MgCl2 (P42/mnm) by B3PW91 → calculated E$_{gap}$ 6.4 eV; vs experiment: MgCl2 (R-3m): band gap = 9.2 eV
Ni$_{2}$ZrGe$_{2}$ (No. 139) by MACE-MPA-0 (machine-learned potential) → mean atomic volume 15 Å3/atom
barium silicide (BaSi$_{2}$) (No. 191), uniaxially strained by -1% along [11$\bar{2}$0] by HSE06 hybrid DFT → mean atomic volume 25 Å3/atom; vs experiment: unstrained BaSi2 (P6/mmm): volume = 26.87 Å³/atom (diffraction)
Cd6ZnSe3Te4 (R3m) by DFT-LDA (remark: doubtful: the gap is so narrow that the bands may be crossed or inverted) → calculated E$_{gap}$ 0.0 eV
Na$_{2}$TeBr$_{6}$ (No. 225) by GGA-PBEsol → calculated E$_{gap}$ 1.7 eV
Gd$_{3}$RbNa$_{2}$S$_{6}$ (No. 12) by B3PW91 → net magnetic moment μ 1.8 μB per atom
BaGa$_{2}$ (No. 227) by SevenNet-0 (machine-learned potential) → mean atomic volume 26 Å3/atom
ScAg$_{5}$Si (No. 123) by GGA-PBEsol → minimum optical phonon frequency ω$_{min}$ at the Γ point (imaginary modes negative) 78.74 cm-1, phonon-limited basal-plane resistivity at room temperature 17.07 micro-ohm cm, phonon-limited resistivity along the c axis at room temperature 20.30 micro-ohm cm, EPC constant λ 0.424, mean free path of electrons at room temperature 6.627 nm